DFT results

Crystal; Symmetry; experiment; Method; Remark; Average volume per atom [A^3/atom]
La3Si2; P4/mbm, #127; -; r2SCANh; -; 28.4
Laves phase CsBi2; Fd-3m, #227; -; vdW-DF-cx; -; 37.1
γ-CuBr; F-43m, #216; volume = 23.09 Å³/atom (diffraction); optB86b-vdW; -; 22.7
Li2WO4; R-3, #148; volume = 13.61 Å³/atom (diffraction); PBE0; -; 13.7
TaCl4; C2/m, #12; volume = 24.57 Å³/atom (diffraction); optB86b-vdW; -; 24.4
DyAs; Fm-3m, #225; volume = 24.14 Å³/atom (diffraction); PBEsol; -; 23.5
zinc-blende GaAs; F-43m; volume = 22.59 Å³/atom (diffraction); MACE-MPA-0 (a learned potential that was trained on PBE), at its own relaxed structure and not DFT's; -; 23.6
hexagonal WC; -; volume = 10.38 Å³/atom (300 K, diffraction); vdW-DF3-opt2; -; 10.4
B2 GdRh; -; volume = 20.27 Å³/atom (diffraction); r2SCAN; -; 20.5
zircon-type ScPO4; I41/amd, #141; volume = 10.50 Å³/atom (diffraction); RPBE; -; 11.2
CrB-type ScSi; Cmcm, #63; -; vdW-DF3-opt2; -; 17.8
La3CuO2S3; Pnma; volume = 19.20 Å³/atom (diffraction); LDA; -; 18.1
Nd4InSbS9; P43212, #96; volume = 23.53 Å³/atom (293 K, diffraction); PBE; -; 24.6
Cs2AgInCl6 double perovskite; Fm-3m; volume = 28.68 Å³/atom (213 K, diffraction); r2SCAN+D3; -; 28.5
CuCd(SeO3)2; P21/c, #14; volume = 14.13 Å³/atom (293 K, diffraction); AM05; -; 15.4
Tm2CdS4; Fd-3m; -; HSEsol; -; 23.9
Cs2MgSn3Se8; P212121, #19; volume = 33.29 Å³/atom (293 K, diffraction); PBEsol; -; 32.9
spinel CuRh2S4; Fd-3m; volume = 16.76 Å³/atom (diffraction); r2SCAN; -; 16.8
Li2SiO3; Cmc21; volume = 9.84 Å³/atom (diffraction); RPBE; -; 10.6
Tl2SeO4; Pnma, #62; volume = 18.91 Å³/atom (diffraction); revPBE+D3; D3 may have made this false; 21.0
C15 LuIr2; -; volume = 17.30 Å³/atom (diffraction); PBE; -; 17.7
LiMnPO4; Pnma, #62; volume = 10.81 Å³/atom (diffraction); r2SCAN+rVV10; -; 10.6
Tl2Cd2(SO4)3; P213, #198; volume = 14.89 Å³/atom (295 K, diffraction); AM05; -; 15.2
monoclinic WO2; P21/c; volume = 11.09 Å³/atom (diffraction); PBEsol; -; 11.0
PtCu3; Pm-3m, #221; -; LAK; -; 13.3
tetragonal Na3PS4; P-421c; volume = 21.44 Å³/atom (300 K, diffraction); PBEsol; -; 20.9
Tl3AsSe3; R3m; volume = 28.50 Å³/atom (diffraction); BLYP; it relaxed far from the starting structure; 40.6
NaB15; Imma, #74; volume = 7.92 Å³/atom (diffraction); r2SCAN; -; 7.9
CaBi2; Cmcm, #63; volume = 30.82 Å³/atom (diffraction); HSE06; -; 30.9
NiSO4; Cmcm, #63; volume = 10.68 Å³/atom (diffraction); r2SCAN0; -; 10.6
VCl3; R-3; volume = 22.62 Å³/atom (diffraction); r2SCAN; -; 24.5
rock-salt YS; Fm-3m, #225; volume = 20.65 Å³/atom (diffraction); r2SCAN; -; 21.1